Computed values

Mn7FeNi8 (Fmmm, orthorhombic) | revPBE | calculated VBM–CBM gap 0.00 eV
Cs2LuAgI6 (Fm-3m), +2.25% shear strain between [110] and [001] | HSE06@PBE | calculated VBM–CBM gap 3.14 eV
YNbO4 (P-4m2), at 6 GPa | PBEsol | calculated VBM–CBM gap 1.64 eV; vs experiment: YNbO4 (monoclinic fergusonite, C2/c) at ambient pressure: band gap = 4.55 eV (powder, UV-vis diffuse reflectance)
CaSrNF (R3m), -0.5% biaxial strain in the (0001) plane | HSE06@PBE | calculated VBM–CBM gap 2.96 eV
Sc3Ge2Cl (P-3m1, trigonal) | AM05 | calculated VBM–CBM gap 0.00 eV
zinc orthostannate (I-42d, tetragonal) | HSE06@PBE | calculated VBM–CBM gap 2.61 eV
AuInTe2 (P3m1, trigonal) | PBE | calculated VBM–CBM gap 0.00 eV
B3PSb2 (P3m1), +2% biaxial strain in the (0001) plane | GW (G0W0 from PBE) | calculated VBM–CBM gap 1.01 eV
Ge5SSeTe3 (Cm, monoclinic), +3% uniaxial strain along [010] | PBE | calculated VBM–CBM gap 0.40 eV
HfTiS4 (P-4m2, tetragonal) | PBE | calculated VBM–CBM gap 0.28 eV
K2AgInCl6 (Fm-3m, cubic) | HSE06 | calculated VBM–CBM gap 2.31 eV
Na3In (I4/mmm, tetragonal) | r2SCAN | calculated VBM–CBM gap 0.00 eV
In2AlSbAs2 (P3m1), +1.6% biaxial strain in the (0001) plane | PBE0 | calculated VBM–CBM gap 0.00 eV
Zr3N2 (R-3c), -0.5% biaxial strain in the (10-10) plane | r2SCAN | calculated VBM–CBM gap 0.00 eV
WMoS4 (P-6m2) | PBE0@PBE | calculated VBM–CBM gap 1.95 eV; vs experiment: WMoS4 (alloy, P63/mmc): band gap = 1.4 eV (photoluminescence at ambient conditions)
AlB2P3 (Cmcm, orthorhombic), at 4 GPa | revTPSS | calculated VBM–CBM gap 0.00 eV
Si7Ge (P-43m, cubic), -1.2% biaxial strain in the (001) plane | GW (G0W0 from PBE) | calculated VBM–CBM gap 0.76 eV
MgZnF4 (Cmmm, orthorhombic), +1.5% shear strain between [010] and [001] | PBEsol | calculated VBM–CBM gap 4.72 eV
AlAsS2Se2 (P-4), -1% uniaxial strain along [110] | SCAN | calculated VBM–CBM gap 1.41 eV
InGa3O6 (R3, rhombohedral) | HSE06@PBE | calculated VBM–CBM gap 3.77 eV; vs experiment: In0.5Ga1.5O3 (alloy, monoclinic beta-Ga2O3 type (dominant), C2/m): band gap = 4.55 eV (film)
MoSSe (P-6m2, hexagonal), -2.4% biaxial strain in the (0001) plane | HSE06@PBE | calculated VBM–CBM gap 1.28 eV; vs experiment: MoSSe (Janus 1H monolayer, P3m1): optical gap = 1.75 eV (monolayer, 77 K, photoluminescence)
SrAl2ZrO6 (I-42m) | AM05 | calculated VBM–CBM gap 2.78 eV
SnGe (P-6m2) | LAK | calculated VBM–CBM gap 0.00 eV
Ni2GaBi (Pmn21), +0.8% biaxial strain in the (001) plane | revPBE | calculated VBM–CBM gap 0.00 eV